SrGaPO in P3m1; B1WC; calculated smallest direct gap: 2.954 eV
AgAlS2 in R3m; HSE06; calculated smallest direct gap: 2.800 eV; vs experiment: AgAlS2 (I-42d): band gap = 3.19 eV (the energy of the direct band-edge exciton, at 300 K, by thermoreflectance spectroscopy, on a single crystal)
Cs2CaZn2Se3S in Cm; HSE06; calculated smallest direct gap: 2.950 eV
H2InI5 in P1; M11; calculated smallest direct gap: 7.871 eV
AlGeO3 in P-31m; GW (G0W0 from r²SCAN); calculated smallest direct gap: 6.211 eV
InAlS3 in R3c; LAK; calculated smallest direct gap: 2.825 eV
Mg2AsP7 in P1, +2% biaxial strain in the (001) plane, other dimensions held; PBEsol+D3(BJ); calculated smallest direct gap: 0.653 eV
KTiF5 in Immm, on the lattice of KZrF5; r²SCAN+D3(BJ)-ATM; calculated smallest direct gap: 4.732 eV
Cs2Cd2BrCl5 in Cm; GW (G0W0 from HSE06); calculated smallest direct gap: 5.737 eV
AgRhS2 in R-3m; r2SCAN; calculated smallest direct gap: 1.197 eV
ordered Cd0.75Hg0.25S in R3m; SG4; calculated smallest direct gap: 0.510 eV
GeSi2 in I41/amd, +2.4% biaxial strain in the (001) plane, other dimensions held; HSEsol; calculated smallest direct gap: 0.796 eV
stannite-type Cu2ZnSiSe4; HSE03; calculated smallest direct gap: 1.382 eV; vs experiment: Cu2ZnSiSe4 (wurtz-stannite, Pmn21): smallest direct gap = 2.35 eV (300 K)
rhombohedral BiFeO3 in R3c, +2% biaxial strain in the (10-10) plane; HSE06; calculated smallest direct gap: 3.670 eV; largest spin moment on one atom: 4.056 μB; energy relative to the unstrained cell: 3.245 meV/atom; mean in-plane stress, positive in tension: 1.915 GPa; vs experiment: unstrained BiFeO3 (rhombohedrally distorted perovskite, R3c): ordered moment = 4.11 μB (single crystal, for Fe)
BAl2N3 in Cmc21; WC; calculated smallest direct gap: 4.739 eV
InGaN2 in R-3m; r²SCANh; calculated smallest direct gap: 1.832 eV; vs experiment: In0.5Ga0.5N (alloy, wurtzite, P63mc): band gap = 1.75 eV (film, 295 K, optical absorption)
TeSe3O8 in Ama2, -3% uniaxial strain along [010]; DSH; calculated smallest direct gap: 6.044 eV
CdYAsSe in R3m; r2SCAN; calculated smallest direct gap: 1.930 eV
moissanite-6H (SiC), +1.6% biaxial strain in the (0001) plane; DD-PBE0; calculated smallest direct gap: 4.071 eV; vs experiment: unstrained SiC (3C, F-43m): smallest direct gap = 6.0 eV (298 K)
GeO2 in Pna21, +1% uniaxial strain along [100]; HSE06; calculated smallest direct gap: 5.778 eV; energy relative to the unstrained cell: 0.237 meV/atom; uniaxial stress, positive in tension: 0.476 GPa; vs experiment: unstrained GeO2 (rutile, P42/mnm): band gap = 4.68 eV
Pb4GeSe2Te3 in R3m, on the lattice of Pb4SnSe2Te3; TASK; calculated smallest direct gap: 1.371 eV
Zn4InGaO7 in P63/mmc, -3.6% biaxial strain in the (11-20) plane; r2SCAN; calculated smallest direct gap: 1.565 eV
BaZnOSe in P63mc, on the lattice of BaZnOS; DD-r²SCANH+SOC; calculated smallest direct gap: 3.995 eV
ordered GaP0.75As0.25 in P3m1, +1% biaxial strain in the (11-20) plane, other dimensions held; HISS; calculated smallest direct gap: 2.105 eV